First-principles data

formula  space group  case  theory  remark  result  measured
Ni₃Pt₂Co₂  R-3m, No. 166  (11-20) face, t_film = 6.5 Å  PET-OMat-S (machine-learned potential)  -  surface energy per unit area 2.2 J/m^2  -
Sc₂Si₃  Fdd2, No. 43  (100) face, t_film = 4.5 Å  DFT (PBEsol)  -  electron work function 3.4 eV  -
Mg4AuSn  R-3m  Mn substituting for Mg (10-fold site), 1 in 16  r2SCAN+rVV10  doubtful  total magnetization of the cell 3.678 μ_B  -
Mo₃CsTe₃  -  (10-10)-cut slab, about 9 Å thick, with rubidium in place of the outermost cesium  DFT (LDA)  doubtful  electron work function 3.2 eV  -
Be₄Cd₂Se₅S  P1, No. 1  -  hybrid DFT (HSE06)  -  mean nearest-neighbour (NN) distance of selenium for a coordination number of 2 2.244 Å  -
Cu2Sb-type manganese aluminum germanide  P4/nmm, No. 129  -  hybrid DFT (HSE06)  -  electronic density of states near the Fermi level (within about 0.4 eV) 0.293 states/eV per atom; spin polarisation near the Fermi level -15.72 %; highest spin magnetic moment among all atomic sites 3.865 μ_B  ordered moment = 1.4 μB (powder, for Mn, neutron diffraction)
Sn₂ZrS₂Se₄  -  As_{Se} center (site 4 of 4) in a sheet, 1 in every 12 substituted  DFT (LDA)  doubtful  electron work function 6.2 eV  -
V4N2PAs  P-6m2  C substituting for N, 1 in 8  PBEsol+DMFT  -  highest long-lived on-site d-electron moment in the paramagnetic (PM) phase 0.319 μ_B; max. instantaneous d moment 1.843 μ_B  -
YBaBSe₄  P2₁/m, No. 11  Cl_{Se} center (site 1 of 3), 1 in every 16 substituted  DFT (PBEsol)  -  total magnetization of the cell 1 μ_B; highest spin magnetic moment among all atomic sites 0.210 μ_B  -
NiCo₅S₈  F-43m, No. 216  Cu_{Ni} center, 1 in every 4 substituted  r2SCAN+rVV10  -  ΔE_sub 0.2 eV  -
Ca₂SrBaSb₂O  I4mm, No. 107  (100) face, t_film = 7.2 Å  r2SCAN+rVV10  -  surface energy per unit area 1.1 J/m^2  -
PdPt₂Ca₂Sr₂  R3m, No. 160  -  PET-OMat-S (machine-learned potential)  -  bulk elastic modulus 45 GPa  -
VAl12  Im-3  neutral Al interstitial, 52-atom cell  LAK  -  electronic density of states near the Fermi level (within about 0.4 eV) 0.428 states/eV per atom  -
Sn₄Pt₂Mn  R-3m, No. 166  -  PET-OMat-S (machine-learned potential)  -  elastic constant C44 36.84 GPa; Poisson's ratio (Voigt–Reuss–Hill average) 0.339; longitudinal sound velocity vl (polycrystalline) 3.423 km/s; vt (polycrystal) 1.688 km/s; Debye temperature (elastic) 201.5 K  -
WGe₂ (tungsten digermanide)  I4/mmm, No. 139  Pb_{W} center, 11.1% Pb doping  rev-vdW-DF2  -  electronic density of states near the Fermi level (within about 0.4 eV) 0.313 states/eV per atom  -
TaBaSe₃  P6₃/mmc, No. 194  (10-10) face, t_film = 18.4 Å  GAM  -  electronic density of states near the Fermi level (within about 0.2 eV) 0.417 states/eV per atom  -